DFT results

Crystal; Space group; System; experiment; Method; Remark; Result
gamma-trisilicon tetranitride; Fd3̄m; -; Si3N4 (beta, P63/m): highest zone-centre phonon 1045 cm⁻¹ (ceramic, 300 K, micro-Raman); GGA-PBE; without LO-TO splitting; ω_max(Γ) 936 cm-1
cubic tin monotelluride; -; biaxially strained by +2% in the (110) plane; unstrained SnTe (NaCl type, Fm-3m): density 6.43 g/cm³; GGA-PBEsol; -; "mass density 6.449 g/cm3; mean distance to the closest neighbouring atom 3.149 Å; shortest bond length from Sn to its first coordination sphere 3.149 Å; longest Sn bond length in the first coordination shell 3.201 Å; strain along the (110) plane normal -1.341 %"